Calculated properties

compound & space group & system & functional & remark & result & measured \\
\hline
Y4AlN5 & R-3m & - & DFT-PBE & - & electron band mass 0.23 m_e & - \\
SrPbP & P-6m2 & at 6 GPa & PBEsol+D3(BJ) & - & density of states within about 0.2 eV of the Fermi energy 0.389 states/eV per atom; average v$_F$ 6.262 10⁵ m/s & - \\
LaFeSi & P4/nmm & - & DFT-r2SCAN & without LO-TO splitting & maximum zone-center phonon frequency (no LO-TO splitting) 384 cm^-1 & - \\
shandite Ni$_3$Sn$_2$S$_2$ & - & (11$\bar{2}$0) biaxial strain, ε = +1% & DFT-PBEsol & - & volume per atom 16.0 Å³/atom & unstrained Ni3Sn2S2 (R-3m): volume 16.25 Å³/atom (diffraction) \\